Task: estimate the SevenNet-l3i5+D3(BJ) (machine-learned potential) result for S8 Sn3 Zr1 in C2/m.
Answer: wavenumber of the lowest-lying optical phonon at the Brillouin zone centre (negative if imaginary) 42.61 1/cm

Task: estimate the vdW-DF-C09 result for bismuth on the selenium site (next to 3 Hg and 1 Zn) in Hg1 Se2 Zn1 in P3m1 (1 out of 16) (remark: doubtful: the moment doesn't fit the electron count, so bands are partly filled on this k-mesh).
Answer: total spin moment per cell 0.667 μ_B and largest local spin magnetic moment μ<sub>spin</sub> 0.232 μ_B

Task: estimate the LDA result for the (100) face of As2 In3 P1 in C2 (film thickness 18.9 Å).
Answer: valence band maximum below the vacuum level 5.09 eV

Q: What does HSE06 give for Ge1 Si3 in P3m1 (remark: doubtful: it includes the strain energy of another functional's geometry)?
A: The mixing energy relative to Si and Ge in the P63/mmc structure is 12.57 meV/atom.

Task: estimate the r2SCAN+rVV10 result for the (111) face of diamond (C) (film thickness: 4.1 Å, termination: H).
Answer: electron affinity χ 0.77 eV

Task: estimate the PBE result for the (100) surface of epsilon-Ti2N in P42/mnm (12.4 Å film).
Answer: near-Fermi-level density of states (DOS, window half-width ≈ 0.2 eV) 0.890 states/eV per atom

Q: What does PBE give for La5 O9 Y1 in P3m1?
A: The calculated maximum bandgap in the neighbourhood of the Fermi energy is 3.836 eV and the calculated occupied-unoccupied gap is 3.836 eV.

Q: What does PBEsol give for Pd3P in Pnma?
A: The atomic volume is 14.3 A^3/atom.
When it is measured, the volume is 14.35 Å³/atom (diffraction).

Task: estimate the PBE result for the (101) face of defect stannite ZnIn<sub>2</sub>Se<sub>4</sub> in I-42m (film thickness 5.2 Å).
Answer: valence band maximum below the vacuum level 6.20 eV

Task: estimate the rSCAN result for Ca1 O6 Sr1 Ti2 in I-42m.
Answer: calculated bandgap 2.53 eV

Q: What does PBE give for the (11-20) face of As3 Ga1 In2 in P3m1 (film thickness 8.6 Å)?
A: The surface energy is 0.43 J/m^2.

Q: What does PBE+D3(BJ) give for a sheet of HfZrS2Se2 in Cm (2 layers)?
A: The electron affinity χ is 5.20 eV.

Q: What does PBE+D3(BJ) give for a free-standing 2D crystal of In3 S1 Se2 in Cm (1-layer)?
A: The calculated min. direct gap is 1.827 eV.

Q: What does r2SCAN give for the (110) face of body-centered cubic Li (film thickness 4.9 Å)?
A: The near-Fermi-level density of states (DOS, window half-width ≈ 0.2 eV) is 0.471 states/eV per atom.

Task: estimate the LDA result for a neutral Pd vacancy in PdNiGe in P4/nmm (24-atom cell).
Answer: near-Fermi-level density of states (DOS, window half-width ≈ 0.4 eV) 0.267 states/eV per atom

Task: estimate the PBE result for the (001) face of anatase-type ZrO<sub>2</sub> (film thickness 13.3 Å).
Answer: valence band maximum below the vacuum level 5.91 eV

Q: What does LDA give for the (111) face of Co in Fm-3m (film thickness 10.2 Å) (remark: doubtful: it includes the strain energy of another functional's geometry)?
A: The surface energy is 2.67 J/m^2.
When Co (Fm-3m) is measured, the mean surface energy is 2.282 J/m² (high temperature, near melting point).

Q: What does PBE give for Al1 Ga2 In1 O6 in Cm?
A: The electron band mass is 0.25 mₑ.

Task: estimate the LDA result for a neutral sodium-site vacancy in Na2 O1 Sb2 Ti2 in I4/mmm (35-atom cell, chemical potentials of the pure elements) (remark: doubtful: it includes the strain energy of another functional's geometry).
Answer: formation enthalpy 1.22 eV

Q: What does PET-OMat-S (machine-learned potential) give for a free-standing 2D crystal of Br1 P1 Pt1 in P3m1 (N = 3 layers) (remark: doubtful: it includes the strain energy of another functional's geometry)?
A: The cleavage energy is -0.11 J/m^2.

Q: What does PBEsol give for copper on the nickel site in Co3 Ni1 Si8 in I4/mmm (1 out of 4) (remark: doubtful: it includes the strain energy of another functional's geometry)?
A: The substitution energy E<sub>sub</sub> is 1.45 eV.

Q: What does LDA give for a neutral Fe interstitial in LaFeSi in P4/nmm (24-atom cell, from the pure elements) (remark: doubtful: it includes the strain energy of another functional's geometry)?
A: The formation enthalpy is 1.18 eV.

Q: What does PBEsol give for In2 N5 Sc3 in C2/m?
A: The atomic volume is 11.7 A^3/atom.

Task: estimate the PBE result for arsenic on the phosphorus site in In4 N1 P2 Sb1 in P-4m2 (1 out of 8) (remark: doubtful).
Answer: near-Fermi-level density of states (DOS, window half-width ≈ 0.4 eV) 0.136 states/eV per atom